According to MACE-MPA-0 (machine-learned potential), wurtzite AlN (space group P63mc) has an atomic volume of 11 A^3/atom. In the lab, it shows a volume of 10.43 Å³/atom (diffraction). According to CHGNet 0.3.0 (machine-learned potential), orthorhombic TiTaO4 (space group Cmmm) (-3% uniaxial deformation along [010]) has an atomic volume of 11 A^3/atom. At the LDA level, monoclinic SnGe2SiO8 (space group C2/m) shows an atomic volume of 9 A^3/atom. At the PET-OMAD-S (machine-learned potential) level, rhombohedral Cs2TiCl3Br3 (space group R3m) (P = 3 GPa) shows an atomic volume of 27 A^3/atom. At the SevenNet-l3i5 (machine-learned potential) level, tetragonal PbGeZr2O6 (space group P4/mmm) shows an atomic volume of 15 A^3/atom. According to PET-MAD-S 1.6 (machine-learned potential), orthorhombic HfZrNbN3 (space group Imm2) (-1% uniaxial deformation along [100]) has an atomic volume of 12 A^3/atom. At the GGA-PBE level, face-centered cubic gold shows an atomic volume of 18 A^3/atom. Experiment gives it a volume of 16.88 Å³/atom (293 K, diffraction). At the LDA level, trigonal TaWS2Se2 (space group P3m1) shows an atomic volume of 19 A^3/atom.